Computed values

At the SevenNet-l3i5 (machine-learned potential) level, zinc metagermanate [Amm2, no. 38] (+1% uniaxial strain along [010]) shows a cell volume per atom of 15 A^3/atom.

According to PET-OMAD-S (machine-learned potential), Zn₃MgSe₃Te [P3m1, no. 156] has a cell volume per atom of 25 A^3/atom.

According to MS0, L12 Pd₃Cr [Pm3̄m, no. 221] (-1.5% uniaxial strain along [001]) has a cell volume per atom of 14 A^3/atom.

According to r²SCAN, HfZrV10 [C2/m] (-0.8% biaxial strain in the (001) plane) has a cell volume per atom of 15 A^3/atom.

According to r²SCAN, Ga₅AlN₆ [R3, no. 146] has a cell volume per atom of 11 A^3/atom.

At the GGA-PBEsol level, Bi₂La₂O₄SeS [Pm, no. 6] shows a cell volume per atom of 20 A^3/atom.

According to PET-MAD-S 1.6+D3(BJ) (machine-learned potential), ScAlN2 [P-4m2] (+1% biaxial strain in the (110) plane) has a cell volume per atom of 12 A^3/atom.

According to PBEsol+D3(BJ), LiKF₂ [C2/m, no. 12] has a cell volume per atom of 14 A^3/atom.

At the LDA level, Cu2HgGeS2Te2 [C2] (+2% biaxial strain in the (010) plane) shows a cell volume per atom of 23 A^3/atom.

According to r²SCAN, In₃Mg [Fmmm, no. 69] has a cell volume per atom of 24 A^3/atom.

At the r²SCAN level, AlCu₂Ba [P6₃/mmc, no. 194] shows a cell volume per atom of 23 A^3/atom.

At the rMS-RPBEl level, LiLuC2O6 [R-3] shows a cell volume per atom of 11 A^3/atom.

According to HSE06+D3(BJ), Hf2SiPTe2 [P-4m2] has a cell volume per atom of 21 A^3/atom.

According to HSE, GaAuNiLa [R3m, no. 160] has a cell volume per atom of 21 A^3/atom.

At the OFR2 level, Al₂Mg₆La [P4/mmm, no. 123] shows a cell volume per atom of 23 A^3/atom.

At the r²SCAN+D3(BJ)-ATM level, 10H-zinc sulfide [P6₃mc, no. 186] shows a cell volume per atom of 19 A^3/atom. As measured, it has a volume of 19.76 Å³/atom (10-layer polytype, diffraction).